First-principles data

triclinic Nb4Tc2O15 in P-1 was studied in r2SCAN, where its density equals 5.41 g/cm³, its energy above competing phases equals 33 meV/atom and its cohesive energy equals 6.26 eV/atom. The (100) surface of V3SnC in Pm-3m was studied in r2SCAN, where its surface energy equals 1.78 J/m². Be2CoAl3O8 in P21/c (no spin) was studied in r2SCAN+U, where its shear modulus equals 161 GPa and its Young's modulus equals 395 GPa. monoclinic CrRh3O6 in Pc was studied in r2SCAN+U, where its density equals 7.60 g/cm³ and its energy above competing phases equals 28 meV/atom. Within HSE06, monoclinic BaV3O8 in P2_1/m is found to have a computed band gap of 3.18 eV. Ba3Cu2Ga in P-3m1 was studied in r2SCAN, where its formation energy equals -0.18 eV per atom. Within r2SCAN, monoclinic Ba3Nb3HO8 in C2/m is found to have a magnetic moment of 0.00 μB per atom. Within r2SCAN, tetragonal CdF2 in P4_2/mnm is found to have a formation energy of -2.45 eV per atom. When CdF2 (Fm-3m) is measured, the formation enthalpy is -700 kJ/mol (298 K, thermochemical tables). triclinic HgWI6 in P-1 was studied in the learned potential PET-OMATPES, at its own relaxed structure and not DFT's, where its volume in a learned potential, at its own relaxed structure equals 50.50 Å³ per atom, its formation energy in a learned potential, at its own relaxed structures equals -0.228 eV per atom and its energy above rivals in a learned potential, at its own relaxed structures equals 17 meV per atom. Within r2SCAN+rVV10, rhombohedral Sb2TeSe2 in R3m is found to have a volume of 29.0 Å³ per atom. In experiments on Sb2TeSe2 (R3m), the volume is 28.79 Å³/atom (diffraction). ReMnGe2 in P21 was studied in r2SCAN, where its formation energy equals -0.02 eV per atom. orthorhombic Ba2Al2Te5 in Cmc2_1 was studied in r2SCAN, where its density equals 4.80 g/cm³, its energy above competing phases equals 92 meV/atom and its cohesive energy equals 3.73 eV/atom. Within r2SCAN, orthorhombic VO(OH) in Pmn2_1 is found to have a largest atomic moment of 1.55 μB and a size of the spin polarisation at Fermi level of 100 %. Within r2SCAN+U+rVV10, by a search for non-collinear orders, Fe3(PO4)(OH)6·3H2O in R3m is found to have a net moment with spins free to turn of 0.00 μB per formula unit. Within r2SCAN, monoclinic SrCu3SbO5 in P2_1 is found to have a density of 5.75 g/cm³, an energy above competing phases of 80 meV/atom and a cohesive energy of 4.46 eV/atom. rhombohedral ordered CoIn0.5Al0.5O3 in R3 was studied in r2SCAN+U, where its computed band gap equals 2.15 eV.